cubic LiNa3H4 (Pm-3m, #221) by r2SCAN => bulk modulus B 26 GPa
trigonal vanadium diselenide (VSe2) (P-3m1, #164), free-standing 2D crystal, 1-layer by vdW-DF-cx => electron work function 5.11 eV [measured: VSe2 (P-3m1): work function = 5 eV (film, 1 layer, 300 K, synchrotron photoemission)]
orthorhombic CsNC(010) (Amm2, #38), film thickness 11.5 Å by HSE06 => electron affinity (EA) 0.83 eV
cubic scandium mononitride(001), film thickness 15.8 Å by PBE => mean density of states in a window of roughly ±0.2 eV centred on EF 0.015 states/eV per atom